First-principles data

| Compound | Space group | Case | Theory | Remark | Result | expt. |
|---|---|---|---|---|---|---|
| InAl2P2Sb | Imm2 | - | SCAN+rVV10 | - | V/N 24.4 Å³/atom | - |
| rhombohedral La₂PbSnO₆ | No. 148 | - | PET-OMAD-S (machine-learned potential) | without LO-TO splitting | highest Γ-point phonon frequency 555 1/cm | - |
| HfZrMn2Fe2P4 | C222 | - | PBEsol | - | B_0 222 GPa | - |
| rhombohedral W₄Nb₃ | No. 160 | - | r²SCAN | - | basal-plane resistivity due to electron-phonon scattering at 300 K 5.628 μΩ-cm; ρ_ph(300 K) along c 5.821 μΩ-cm; dimensionless electron–phonon coupling λ_el-ph 0.230; 300 K electron mean free path 16.91 nm | - |
| orthorhombic TiV₂Ga₃ | No. 65 | - | LDA | - | heat of formation -0.34 eV atom⁻¹ | - |
| rhombohedral ordered Ga₀.₈Al₀.₂As₀.₂P₀.₈ | No. 160 | - | PET-OMAD-S (machine-learned potential) | - | heat of formation -0.41 eV atom⁻¹ | - |
| cubic SF₆ | No. 229 | P = 8 GPa | GLLB-SC | - | calculated E_g 11.06 eV | - |
| rhombohedral CuAlSn₂O₆ | No. 146 | P = 16 GPa | SevenNet-0 (machine-learned potential) | - | lowest zone-centre optic mode frequency (negative when imaginary) 90.75 1/cm | - |
| cubic Rb₂AgAsF₆ | No. 225 | in the unit cell of Rb₂NaAsF₆ | r²SCAN | without LO-TO splitting | highest Γ-point phonon frequency 519 1/cm | - |
| rhombohedral Ti₃Mo₃PtAl | No. 146 | - | PET-MAD-S 1.6 (machine-learned potential) | - | lowest zone-centre optic mode frequency (negative when imaginary) 115.2 1/cm | - |
| L12 Pt₃Ag | No. 221 | under uniaxial strain of +1% in the [110] direction | PET-OMat-S (machine-learned potential) | - | V/N 16.0 Å³/atom | unstrained Pt3Ag (Pm-3m): volume = 14.83 Å³/atom (diffraction) |
| monoclinic Li₃SbSeS₃ | No. 8 | - | PET-OMat-S+D3(BJ) (machine-learned potential) | - | S-wave velocity of the polycrystalline material 2.122 km s⁻¹; elastic-constant Debye temperature T_D 254.3 K | - |